Calculated properties

Hf$_2$ZrS$_6$ (hafnium zirconium sulfide) (space group Cm), -1% uniaxial strain parallel to [100] | r2SCAN0 | calculated lowest direct band-gap energy E$_{dir}$: 2.889 eV | strain energy per atom: 0.671 meV atom⁻¹ | uniaxial stress (tension positive): -0.942 GPa
BaCaZnTe3 (space group Cmcm), +4.5% shear strain between [001] and [100] | hybrid DFT (HSE06) | calculated lowest direct band-gap energy E$_{dir}$: 2.313 eV
AgTaO$_3$ (silver tantalum oxide) (space group C2/m), biaxially strained by -0.8% in the (010) plane | HISS | calculated lowest direct band-gap energy E$_{dir}$: 4.032 eV
Al$_2$PAs (space group P3m1) | hybrid DFT (HSE06) | calculated lowest direct band-gap energy E$_{dir}$: 2.747 eV
Mg$_2$Cd$_3$Se$_5$ (magnesium cadmium selenide) (space group R$\bar{3}$m) | DD-PBE0 | calculated lowest direct band-gap energy E$_{dir}$: 1.414 eV
MgCdZnO$_3$ (magnesium cadmium zinc oxide) (space group P3m1), +0.75% uniaxial strain parallel to [1$\bar{1}$00] | DFT (r2SCAN) | calculated lowest direct band-gap energy E$_{dir}$: 0.980 eV
LuFCl$_2$ (space group C2/c), external pressure of 8 GPa | DFT-PBEsol | calculated lowest direct band-gap energy E$_{dir}$: 4.750 eV
chalcopyrite CdGeP$_2$ | B1WC | calculated lowest direct band-gap energy E$_{dir}$: 1.665 eV; vs experiment: band gap 1.8 eV
KNbS$_2$ (potassium niobium sulfide) (space group P6$_3$/mmc) | DFT (LDA) | calculated lowest direct band-gap energy E$_{dir}$: 1.315 eV
thortveitite-type Sc$_2$Si$_2$O$_7$, external pressure of 12 GPa | revTPSS | calculated lowest direct band-gap energy E$_{dir}$: 5.131 eV
TiRuAl2 (space group F-43m), +1.2% biaxial strain in the (001) plane | PBE0 | calculated lowest direct band-gap energy E$_{dir}$: 1.561 eV
CaOF (space group C2/m) | optB88-vdW | calculated lowest direct band-gap energy E$_{dir}$: 3.656 eV